First-principles data

compound, symmetry, system, expt., functional, remark, result
intermetallic Au3Cu, "P63/mmc, hexagonal", -, Au3Cu (Pm-3m): volume 17.07 Å³/atom (diffraction), SevenNet-l3i5 (machine-learned potential), -, volume 16.7 Å³ per atom
LiTlZnSe2 (lithium thallium zinc selenide), "P3m1, trigonal", "Sb_{Se} center (next to 1 Li and 3 Zn), site fraction 1/12", -, HSE06, "doubtful: the cells may be in different spin or electronic states, so their differences needn't come from the stated change", calculated widest gap near the Fermi level 0.969 eV
Cd3MgSTe3, "P3m1, trigonal", -, -, HSE06, -, volume 32.1 Å³ per atom
Nb4C2SiGe(11-20) surface, "P-6m2, hexagonal", 8.0-Å-thick slab, -, r²SCAN+D3(BJ), -, work function 3.96 eV
Pt7Sb (platinum antimonide), "Fm-3m, cubic", "neutral Vac_{Pt} center (next to 12 Pt), 32-atom simulation cell", -, r2SCAN, -, density of states within about 0.4 eV of the Fermi level 0.935 states/eV per atom
Ca2V2O7, C2/m, -, -, r²SCAN+D3(BJ)-ATM, doubtful, mean electron effective mass 2.07 electron masses
FeSeO3F, P21/c, "neutral Se-on-Fe antisite, 48-atom cell", -, LDA+U, not the ground state, net spin moment of the cell 34 μB; largest spin moment on one atom 4.176 μB
intermetallic NbPd2(110) surface, "I4/mmm, tetragonal", 7.1-Å-thick slab, -, LDA (VWN), doubtful: it includes the strain energy of another functional's geometry, surface energy 2.05 J/m²
intermetallic FeAl5, "P21/m, monoclinic", "neutral Vac_{Al} center (site 3 of 4), 36-atom simulation cell", -, r2SCAN, -, density of states within about 0.4 eV of the Fermi level 0.360 states/eV per atom
Si4C3Ge(100) surface, "Pmn21, orthorhombic", 8.0-Å-thick slab, -, LDA, -, ionization potential 5.02 eV
Bi2La6AsTe3, "P-1, triclinic", "Ge_{Bi} center, site fraction 1/6", -, r²SCAN+SOC, doubtful: it includes the strain energy of another functional's geometry, substitution energy 0.12 eV
Ca4IrO6, R-3c, "Cd substituting for Ir, 1 in 4", -, PBEsol+SOC, -, "net spin moment of the cell 0.950 μB; largest spin moment on one atom 0.221 μB; largest orbital moment on one atom, in size 0.179 μB"
Mg2Cd3SSe4, Cm, "neutral Mg vacancy (next to 3 S and 1 Se), 30-atom cell", -, LDA, "doubtful: the moment doesn't fit the electron count, so bands are partly filled on this k-mesh", net spin moment of the cell 1.551 μB; largest spin moment on one atom 0.170 μB
SnRb2BrCl5, "I4mm, tetragonal", -, -, PET-OMat-S+D3(BJ) (machine-learned potential), -, shear modulus (Hill average) 7.08 GPa; Young's modulus (Hill average) 18.28 GPa; highest zone-centre vibration of the computed cell 291.4 cm⁻¹; energy of mixing from Rb2SnBr6 and Rb2SnCl6 in the Fm-3m structure 2.854 meV/atom; Poisson's ratio (Hill average) 0.291; longitudinal speed of sound in a polycrystal 2.671 km/s
MnCs2F2Cl4(100) surface, "I4/mmm, tetragonal", 10.3-Å-thick slab, -, PBEsol, -, electron affinity 5.45 eV
ordered K0.4Li0.6Br(010) surface, "C2/m, monoclinic", 6.3-Å-thick slab, -, PBEsol, -, ionization potential 5.83 eV